## Lu$_{2}$MgC$_{2}$ (space group P$\bar{3}$m1)
PET-OMAD-S (machine-learned potential) results
bulk modulus B$_{0}$: 118 GPa

## Al4P3N (space group P-43m)
DFT (PBE) results
bulk modulus B$_{0}$: 97 GPa

## ordered Hf$_{0.5}$Ti$_{0.5}$N (space group P4/mmm), using the HfZrN$_{2}$ cell parameters
DFT-LDA results
bulk modulus B$_{0}$: 191 GPa

## WZrSi (space group P3m1)
DFT (PBE) results
bulk modulus B$_{0}$: 148 GPa

## Pd (space group Fm-3m)
r2SCAN meta-GGA results
bulk modulus B$_{0}$: 185 GPa
experimental value: bulk modulus 180.8 GPa (fcc)

## wurtzite AlAs (space group P6$_{3}$mc)
GFN1-xTB (tight binding) results
bulk modulus B$_{0}$: 67 GPa
experimental value: AlAs (zincblende, F-43m): bulk modulus 77.9 GPa

## wurtzite CdTe (space group P6$_{3}$mc), input geometry: Cmc2_1, No. 36
Stillinger-Weber (force field) results
bulk modulus B$_{0}$: 28 GPa
experimental value: CdTe (zincblende, F-43m): bulk modulus 42 GPa

## Cu$_{3}$NiAs$_{2}$ (space group P$\bar{4}$m2)
MACE-MPA-0 (machine-learned potential) results
bulk modulus B$_{0}$: 109 GPa

## B$_{2}$AsSb (space group P$\bar{4}$m2)
DFT (PBE) results
bulk modulus B$_{0}$: 112 GPa

## In$_{2}$S$_{3}$ (space group R$\bar{3}$m), using the Sb$_{2}$S$_{3}$ cell parameters
PBE+D3(BJ) results
bulk modulus B$_{0}$: 23 GPa
experimental value: In2S3 (I41/amd): bulk modulus 63 GPa (powder, high-pressure X-ray diffraction)

## Co$_{4}$YLaP$_{4}$ (space group C2/m)
SevenNet-0 (machine-learned potential) results
bulk modulus B$_{0}$: 119 GPa

## PbSi3C2Ge2 (space group P3m1)
GFN1-xTB (tight binding) results
bulk modulus B$_{0}$: 90 GPa

## Fe (space group Fm$\bar{3}$m)
SCAN results
remark: doubtful
bulk modulus B$_{0}$: 345 GPa
experimental value: Fe (α, Im-3m): bulk modulus 170 GPa

## ordered Ga$_{0.5}$Al$_{0.5}$P (space group P$\bar{4}$m2), using the GaAlAs$_{2}$ cell parameters
DFT (PBE) results
bulk modulus B$_{0}$: 43 GPa

## In2AlPAs2 (space group I-4m2)
DFT (PBE) results
bulk modulus B$_{0}$: 58 GPa

## FeMn2Ni (space group P4/mmm)
PET-OMat-S (machine-learned potential) results
remark: not the ground state
bulk modulus B$_{0}$: 80 GPa

## AlTa (space group R$\bar{3}$m)
DFT (PBE) results
bulk modulus B$_{0}$: 150 GPa

## AlFe$_{2}$V (space group Fm$\bar{3}$m)
SevenNet-l3i5 (machine-learned potential) results
bulk modulus B$_{0}$: 215 GPa

## ordered Sn$_{0.5}$Si$_{0.5}$O$_{2}$ (space group F$\bar{4}$3m)
DFT (PBEsol) results
bulk modulus B$_{0}$: 112 GPa

## InScY$_{6}$N$_{8}$ (space group C2/m)
PET-MAD-S 1.6 (machine-learned potential) results
bulk modulus B$_{0}$: 156 GPa

## beta-Ni$_{2}$ThP$_{2}$
SevenNet-l3i5 (machine-learned potential) results
bulk modulus B$_{0}$: 172 GPa

## c-HfO$_{2}$
DFT (PBEsol) results
bulk modulus B$_{0}$: 272 GPa
experimental value: HfO2 (PbCl2 type, Pnma): bulk modulus 340 GPa

## Li$_{2}$SbTaO$_{6}$ (space group R3)
MACE-MPA-0+D3(BJ) (machine-learned potential) results
bulk modulus B$_{0}$: 82 GPa

## Heusler Ni$_{2}$MnSb
MACE-MPA-0 (machine-learned potential) results
bulk modulus B$_{0}$: 132 GPa